Compound & Symmetry & Case & Functional & Remark & Result & lab value \\
\hline
AlInO$_3$ & Pm$\bar{3}$m, #221 & - & GGA-PBEsol & - & density of states within about 0.2 eV of the Fermi level 0.249 states/eV per atom; shear modulus (Hill average) 89.59 GPa; Young's modulus (Hill average) 233.3 GPa; elastic constant C11 300.1 GPa; elastic constant C12 144.5 GPa; elastic constant C44 98.42 GPa & - \\
Ni$_3$Pd$_3$GeSi$_2$ & P$\bar{6}$, #174 & - & PBE+rVV10L & - & density of states within about 0.2 eV of the Fermi level 0.272 states/eV per atom & - \\
Al$_3$Cu$_2$Ir & Fmm2, #42 & - & DFT-LDA & - & density of states within about 0.2 eV of the Fermi level 0.332 states/eV per atom & - \\
Nb$_2$Hf$_3$N$_5$ & R$\bar{3}$m, #166 & - & GGA-PBEsol & - & density of states within about 0.2 eV of the Fermi level 0.347 states/eV per atom & - \\
MoNbS4 & - & sheet, on the lattice of MoVS4 & GGA-PBEsol & - & density of states within about 0.2 eV of the Fermi level 0.613 states/eV per atom & - \\
Cu$_2$Ir & P$\bar{3}$m1, #164 & - & DFT-LDA & - & density of states within about 0.2 eV of the Fermi level 0.707 states/eV per atom & - \\
D1a Ni$_4$Mo & - & - & r2SCAN meta-GGA & - & density of states within about 0.2 eV of the Fermi level 1.005 states/eV per atom & - \\
NiPdGeSi & P4mm, #99 & +1.6% biaxial strain in (100), no Poisson relaxation & GGA-PBEsol & - & density of states within about 0.2 eV of the Fermi level 0.313 states/eV per atom; energy relative to the unstrained cell 7.039 meV/atom; mean in-plane stress, positive in tension 5.155 GPa & - \\
Ag$_3$Pt & Pm$\bar{3}$m, #221 & - & GGA-PBE & doubtful & density of states within about 0.2 eV of the Fermi level 0.289 states/eV per atom & - \\
Al$_4$N$_2$PAs & Pm, #6 & - & PBEsol+D3(BJ) & - & density of states within about 0.2 eV of the Fermi level 0.090 states/eV per atom & - \\
orthorhombic SnAg$_3$ & - & [001] axis strained by +1.6%, remaining dimensions unchanged & GGA-PBE & - & density of states within about 0.2 eV of the Fermi level 0.300 states/eV per atom; energy relative to the unstrained cell 1.535 meV/atom; uniaxial stress, positive in tension 1.369 GPa & - \\
ordered ZrTa$_{0.5}$Nb$_{0.5}$N$_2$ & Pmm2, #25 & (001) plane strained biaxially by +2% & r2SCAN meta-GGA & - & density of states within about 0.2 eV of the Fermi level 0.320 states/eV per atom; energy relative to the unstrained cell 16.93 meV/atom; mean in-plane stress, positive in tension 11.81 GPa & - \\
antiperovskite GaCr$_3$N & - & (001) plane strained biaxially by +1% & GGA-PBEsol & - & density of states within about 0.2 eV of the Fermi level 1.018 states/eV per atom; energy relative to the unstrained cell 3.616 meV/atom; mean in-plane stress, positive in tension 5.426 GPa & - \\
SnAlCu$_3$Ag$_3$ & Pm, #6 & - & r²SCAN+D3(BJ) & - & density of states within about 0.2 eV of the Fermi level 0.276 states/eV per atom & - \\
SnAu$_2$MgSe$_4$ & C2/m, #12 & - & PW91 & - & density of states within about 0.2 eV of the Fermi level 0.360 states/eV per atom & - \\
BaCoSO & Cmcm & - & DFT-LDA & - & density of states within about 0.2 eV of the Fermi level 0.702 states/eV per atom; spin polarisation near the Fermi level -44.59 %; largest spin moment on one atom 2.008 μB & ordered moment = 2.75 μB (orthorhombic, BaZnSO type, for Co, neutron powder diffraction) \\
MoReS2Se2 & P-6m2 & +1% uniaxial strain along [1-100], other dimensions held & r²SCAN+D3(BJ) & - & density of states within about 0.2 eV of the Fermi level 0.406 states/eV per atom & - \\
InBP$_2$ & R3m, #160 & - & GGA-PBEsol & - & density of states within about 0.2 eV of the Fermi level 0.099 states/eV per atom & - \\
NiRuSi$_4$ & R$\bar{3}$m, #166 & under 2 GPa & vdW-DF-cx & - & density of states within about 0.2 eV of the Fermi level 0.344 states/eV per atom & - \\
CuAsTe$_2$ & R$\bar{3}$m, #166 & - & WC & - & density of states within about 0.2 eV of the Fermi level 0.383 states/eV per atom & - \\
InCuNiCo & F$\bar{4}$3m, #216 & - & RPBE & - & density of states within about 0.2 eV of the Fermi level 1.422 states/eV per atom; mean Fermi velocity 2.361 10⁵ m/s; spin polarisation near the Fermi level -68.96 %; largest spin moment on one atom 1.404 μB & - \\
Al$_5$RuW$_2$ & P4/mmm, #123 & +3.38% shear, axes [100] and [001] & r2SCAN meta-GGA & - & density of states within about 0.2 eV of the Fermi level 0.531 states/eV per atom & - \\
L11 PdPt & - & - & DFT-LDA & - & density of states within about 0.2 eV of the Fermi level 1.961 states/eV per atom; mean Fermi velocity 3.304 10⁵ m/s & - \\
ordered W$_{0.5}$Mo$_{0.5}$N & P$\bar{3}$m1, #164 & - & LAK & - & density of states within about 0.2 eV of the Fermi level 0.413 states/eV per atom; mean Fermi velocity 7.714 10⁵ m/s & - \\
Be3MnCoZn3 & P-4m2 & - & DFT-LDA & - & density of states within about 0.2 eV of the Fermi level 0.498 states/eV per atom; spin polarisation near the Fermi level 12.46 %; largest spin moment on one atom 1.607 μB & - \\
elemental silver (Ag) & - & - & GGA-PBE & doubtful & density of states within about 0.2 eV of the Fermi level 0.252 states/eV per atom & - \\
CsCl-type cobalt aluminide & - & +1% biaxial strain in (001), no Poisson relaxation & GGA-PBE & - & density of states within about 0.2 eV of the Fermi level 0.462 states/eV per atom; mean Fermi velocity 3.048 10⁵ m/s; energy relative to the unstrained cell 2.854 meV/atom; mean in-plane stress, positive in tension 3.966 GPa & - \\
Sn$_7$C & P$\bar{4}$3m, #215 & - & GGA-PBE & - & density of states within about 0.2 eV of the Fermi level 0.370 states/eV per atom & - \\
rock salt aluminium phosphide & Fm$\bar{3}$m, #225 & - & GGA-PBEsol & - & density of states within about 0.2 eV of the Fermi level 0.333 states/eV per atom; mean Fermi velocity 6.648 10⁵ m/s; energy relative to the zinc blende structure 212.3 meV/atom & - \\
Bi$_2$Na$_3$ & C2/c, #15 & - & r2SCAN meta-GGA & doubtful & density of states within about 0.2 eV of the Fermi level 0.283 states/eV per atom & - \\
MgMn & Pm$\bar{3}$m, #221 & - & r²SCAN+rVV10 & not the ground state; doubtful & density of states within about 0.2 eV of the Fermi level 0.610 states/eV per atom; mean Fermi velocity 5.935 10⁵ m/s; spin polarisation near the Fermi level -51.10 % & - \\
ThFe2H2 & P6/mmm & - & r²SCAN+rVV10 & - & density of states within about 0.2 eV of the Fermi level 0.520 states/eV per atom; spin polarisation near the Fermi level -33.35 %; largest spin moment on one atom 2.403 μB & - \\